Simulation summary

With r²SCAN, for its lowest face, we obtain for FeSn2Zr6 (space group P-62m) a surface energy γ of 1.57 J/m2 and a work function Φ of 3.89 eV.
Calculations on the (010) surface of C2HfN4 (space group Pbcn) with DFT-r2SCAN yield a surface energy σ of 0.6 J/m2.
Calculations on AlCu2InS2Se2 (space group P1) with DFT-r2SCAN yield a crystallographic density D_x of 4.78 g/cm3, an E_hull (compound itself excluded from the hull) of 42 meV atom⁻¹ and a cohesion energy of 3.82 eV per atom.
With r²SCAN+rVV10, we obtain for AuCd8In15Ge8As32 (space group I-4) a net magnetization of 0.0 μ_B/atom.
With DFT-r2SCAN, we obtain for NiPZr4 (space group I422) an average surface energy of the equilibrium crystal shape of 1.88 J/m2, a flatness of the Wulff construction of 1.02, an elongation of the Wulff shape of 1, a sphericity of the equilibrium crystal shape of 0.97 and an energy of formation for a particle 5 nanometres in size of -0.480 eV per atom.
With DFT-r2SCAN, we obtain for Pd5Se8 (space group F-43m) a heat of formation of -0.3 eV per atom.
Calculations on Cu2InBSe4 (space group I-4) with DFT-HSE06 yield a calculated minimum direct band gap of 1.76 eV and a calculated band gap with SOC of 1.67 eV.
With DFT-r2SCAN, we obtain for F4La2Se (space group R-3m) a net magnetization of 0.0 μ_B/atom.
Calculations on Ba2Bi (space group I4/mmm) with r²SCAN+rVV10 yield a V/N of 44 Å^3/atom.
Calculations on grattarolaite (Fe3O3(PO4)) (space group R3m) with r²SCAN+U yield a heat of formation of -2.0 eV per atom.
Calculations on N18OY12Zr12 (space group P1) (NSP calculation) with DFT-r2SCAN yield a crystallographic density D_x of 6.27 g/cm3, a cohesion energy of 6.58 eV per atom and a D(E_F) of 0.375 per eV per atom.
With DFT-r2SCAN, we obtain for Cu3IrLa2 (space group Fmmm) a V/N of 21 Å^3/atom.
With DFT-r2SCAN, we obtain for Ag32IrSc31 (space group Im-3m) a heat of formation of -0.3 eV per atom.
With DFT-r2SCAN, we obtain for B4W (space group P6_3/mmc) a V/N of 8 Å^3/atom.
Calculations on the (110) surface of Ga2SeSi (space group I-42d) (sites: 1) with RPA, on RPBE's structures yield a CO adsorption energy (RPA) of -0.15 eV.
With r²SCAN+rVV10, we obtain for LaHg2 (space group P6/mmm) a bulk modulus B_0 of 60 GPa.
With r²SCAN+rVV10, we obtain for interstitial Si in Ag2CuSbTe4 (space group I-42m) a relaxation volume of one Si interstitial of -4.6 Å³ and a M_tot(host cell + one Si atom) − M_tot(host cell) of 0.00 Bohr magnetons.
Calculations on AgSbTe (space group Pnma) with DFT-HSE06 yield a calculated minimum direct band gap of 0.14 eV.
Calculations on the (11-2) surface of Ir2O12Y5 (space group C2/m) with r²SCAN+rVV10 yield a surface energy σ of 1.2 J/m2.
With DFT-r2SCAN, we obtain for Al2Tm (space group Fd-3m) (remark: 4f moments left out) a net magnetization of 0.0 μ_B/atom. Experimentally, it has a saturation moment per atom of 2.137 μB (2 K, SQUID magnetometry).
Calculations on a neutral Ga vacancy in MgGa2Te4 (space group I-4) (Ga-rich) with r²SCAN+rVV10 yield a formation energy of 2.5 eV.
Calculations on interstitial N in SrGe4O9 (space group P321) with DFT-r2SCAN (remark: with one O atom pushed out of its site, with the framework broken) yield a single-atom nitrogen binding energy in the host of -3.21 eV.
With r²SCAN+U+rVV10, we obtain for the (10-1) surface of MgO10V5 (space group P1) (remark: may be polar) a surface energy σ of 1.1 J/m2.
With DFT-r2SCAN, we obtain for NbZr (space group P4/nmm) a V/N of 21 Å^3/atom.